Simulation summary

1. lutetium gold oxide (LuAuO2) in R-3m: r2SCAN calculated E_g (direct) 2.92 eV
2. In2Se2S in I4_1md: HSEsol calculated E_g (direct) 2.30 eV, mass density 4.23 g/cm3, energy above the lowest-energy combination of other phases 51 meV per atom
3. cubic perovskite NaTaO3: PBE calculated E_g (direct) 3.06 eV [experiment: NaTaO3 (perovskite, Pnma): band gap = 4.0 eV (powder, solid-state synthesis at 850 °C)]
4. LiGaSi2N4 in I-4: HSE06 calculated E_g (direct) 4.87 eV, mass density 4.00 g/cm3, energy above the lowest-energy combination of other phases 25 meV per atom
5. GeF2 in P213: HSE06 calculated E_g (direct) 5.62 eV
6. K3PdP2I in P2_1/m: HSE06 calculated E_g (direct) 1.95 eV
7. AgAl3S5 in P1: r²SCANh calculated E_g (direct) 4.02 eV, mass density 3.02 g/cm3, energy above the lowest-energy combination of other phases 12 meV per atom
8. BaEuSi2O6 in P2_1: HSE06 calculated E_g (direct) 2.60 eV
9. FrAgAt2 in I-4m2: HSE06 calculated E_g (direct) 2.16 eV
10. Dy2CoCrO6 in P21/c: BEEF-vdW (remark: 4f levels left out) calculated E_g (direct) 0.14 eV
11. barium samarium copper sulfide (BaSmCuS3) in Cmcm: HSE06 (remark: 4f levels left out) calculated E_g (direct) 2.32 eV
12. copper indium chloride (CuInCl4) in P-42c: HSE06 calculated E_g (direct) 2.89 eV
13. cesium thallium scandium fluoride (Cs2TlScF6) in Fm-3m: r²SCAN0 calculated E_g (direct) 7.63 eV, mass density 5.11 g/cm3, energy above the lowest-energy combination of other phases -3 meV per atom
14. barium zinc tantalum oxide (Ba4Zn2Ta2O11) in I4/mmm: HSE06 calculated E_g (direct) 4.56 eV
15. lithium vanadium chloride (LiVCl3) in P6_3/mmc: PBE calculated E_g (direct) 1.61 eV
16. V3MoO8 in Cmmm: HSE06 calculated E_g (direct) 0.57 eV
17. tetragonal TlSe in I4/mcm: HSE06 calculated E_g (direct) 1.23 eV [experiment: smallest direct gap = 0.99 eV (in the basal plane, polarised optical measurement)]
18. Rb3Au3As2 in R-3m: PBE calculated E_g (direct) 1.29 eV
19. Ca2MnSbO6 in P2_1/m: r2SCAN calculated E_g (direct) 1.41 eV
20. TeO2 in P2_12_12_1: HSE06 calculated E_g (direct) 4.44 eV [experiment: TeO2 (alpha-TeO2 (paratellurite), P41212): smallest direct gap = 3.79 eV (powder, diffuse reflectance spectroscopy)]
21. AlWO4 in C2/m: r²SCANh calculated E_g (direct) 2.21 eV, mass density 7.75 g/cm3 [experiment: density = 7.69 g/cm³ (single crystal)]
22. NaFeBO3 in P6_3/m: r²SCAN+U calculated E_g (direct) 3.69 eV
23. mercury cadmium telluride (Hg2CdTe3) in Cmc2_1: HSE06 calculated E_g (direct) 0.52 eV
24. Na(ClO4)He4 in Amm2: PBE0 calculated E_g (direct) 9.22 eV, mass density 1.18 g/cm3, energy above the lowest-energy combination of other phases 88 meV per atom